DFT results

## wurtzite BP (P63mc, No. 186), at 2 GPa
DFT (PBEsol) results
directionally averaged hole effective mass (harmonic mean): 0.364 m0
isotropic shear modulus μ (Hill approximation): 166.2 GPa
polycrystalline Young's modulus (Hill): 379.9 GPa
elastic constant C11: 424.5 GPa
elastic constant C12: 69.20 GPa
expt.: BP (F-43m) at ambient pressure: shear modulus 136 GPa, Young's modulus 324 GPa

## Ga3P2Sb (I-4m2, No. 119), on the lattice of Ga3As2Sb
DFT (PBEsol) results
remark: doubtful: the gap is so narrow that the bands may be crossed or inverted
calculated E_g^dir: 0.075 eV
expt.: Ga3P2Sb (alloy, F-43m): band gap 1.7 eV (film, spectroscopic ellipsometry)

## BaAlSiH (Cm, No. 8)
DFT (PBEsol) results
isotropic shear modulus μ (Hill approximation): 41.42 GPa
polycrystalline Young's modulus (Hill): 98.75 GPa
ω_max(Γ) of the simulation cell: 1238 cm-1
Poisson's ratio from the Hill-averaged bulk and shear moduli: 0.192
longitudinal sound velocity v_l (polycrystalline): 5.242 km/s
isotropic aggregate V_S: 3.236 km/s

## cubic diamond (C), -0.8% biaxial strain in the (001) plane
PET-OMat-S (machine-learned potential) results
volume per atom: 5.6 Å³ per atom
expt.: unstrained C (Fd-3m): volume 5.67 Å³/atom (293 K, diffraction)

## beta-cristobalite-type GeO2 (I-42d)
DFT (PBEsol) results
remark: doubtful
orientation-averaged phonon thermal conductivity at room temperature: 11.27 W/(m K)
lattice thermal conductivity perpendicular to the c axis at room temperature: 12.40 W/(m K)
lattice thermal conductivity parallel to c (300 K): 8.987 W/(m K)
average κ_L at room temperature (isotopically pure): 11.43 W/(m K)
expt.: GeO2 (P42/mnm): thermal conductivity 52.9 W/(m K) (film, 1100 nm, along c, 300 K, time-domain thermoreflectance)

## ordered In0.5Ga0.5N (R3m, No. 160), +3.6% uniaxial strain along [0001]
DFT-LDA results
energy difference ΔE with respect to the unstrained lattice: 15.13 meV per atom
applied uniaxial stress (σ > 0 for tension): 10.23 GPa

## rock-salt KCl (Fm-3m, No. 225), at 2 GPa
DFT (PBEsol) results
unit cell dimension a: 6.069 Å
crystal density: 2.215 g/cm3
nearest-neighbor distance averaged over all atoms: 3.035 Å
min. K–1NN distance: 3.035 Å
longest center-to-vertex distance in the K coordination polyhedron: 3.035 Å
volume strain ε_V: -8.305 %
expt.: KCl (Fm-3m) at ambient pressure: a = 6.28 Å (298 K, x-ray diffraction), density 1.98 g/cm³ (specific gravity)

## VAlNAs (P3m1, No. 156)
DFT (PBEsol) results
DOS near E_F (about ±0.2 eV): 0.533 states/eV per atom
avg. Fermi velocity v_F: 3.115 10⁵ m/s
spin polarization near the Fermi level: 50.36 %
maximum atom-resolved spin moment: 1.496 Bohr magnetons

## Nb2ZrC (P63/mmc, No. 194), on the lattice of Nb2InC
DFT (r2SCAN) results
DOS near E_F (about ±0.2 eV): 0.949 states/eV per atom

## K4ICl3 (Pm-3m)
DFT (PBEsol) results
incompressibility: 16 GPa

## AlBN2 (P-4m2)
GW (G₀W₀@PBE) results
calculated band gap E_g: 4.52 eV

## Ni3Sn2O2 (R-3m, No. 166)
DFT (r2SCAN) results
DOS near E_F (about ±0.2 eV): 0.370 states/eV per atom

## TiPdGe (F-43m, No. 216), at 5 GPa
GW (G₀W₀@PBE) results
calculated E_g^dir: 1.960 eV

## zinc-blende BN, +0.5% biaxial strain in the (001) plane
PBE0 results
calculated E_g^dir: 11.18 eV
expt.: BN (hexagonal (h-BN), P63/mmc): smallest direct gap 6.4 eV (film, 300 K, photocurrent spectroscopy)

## RhGa3 (Pm-3m, No. 221), on the lattice of RhAl3
optB88-vdW results
DOS near E_F (about ±0.2 eV): 0.558 states/eV per atom

## Rb2Na (P-3m1)
DFT (PBEsol) results
calculated band gap E_g: 0.00 eV

## C15 Au2Bi
SevenNet-0 (machine-learned potential) results
heat of formation: 0.00 eV per atom

## In3P2As (P3m1)
DFT (r2SCAN) results
volume per atom: 26.5 Å³ per atom

## cubic BAs (F-43m, No. 216)
DFT (PBEsol) results
ω_max(Γ) of the simulation cell: 728.5 cm-1

## MoCo2Ag (P4/mmm)
MACE-MPA-0 (machine-learned potential) results
incompressibility: 179 GPa

## half-Heusler VFeSb, at 8 GPa
DFT-LDA results
volume per atom: 14.7 Å³ per atom

## LiSnP (P4/nmm)
MACE-MPA-0 (machine-learned potential) results
lowest Γ-point phonon frequency excluding acoustic modes (imaginary reported as negative): 49.12 cm-1

## WMoGeSi3 (P4mm)
DFT (PBEsol) results
electrical resistivity at 300 K: 14.2 μΩ cm

## alpha-Ta, +3% biaxial strain in the (001) plane
DFT (PBE) results
calculated band gap E_g: 0.00 eV
expt.: unstrained Ta (Im-3m): band gap 0 eV (a metal, no gap)